Cu₂BaO₂ (I4₁/amd) ((110) in-plane biaxial strain of +1.5%) was studied in PET-OMAD-S (machine-learned potential), where its volume equals 16.3 Å³/atom. When unstrained Cu2BaO2 (I41/amd) is measured, the volume is 16.48 Å³/atom (diffraction).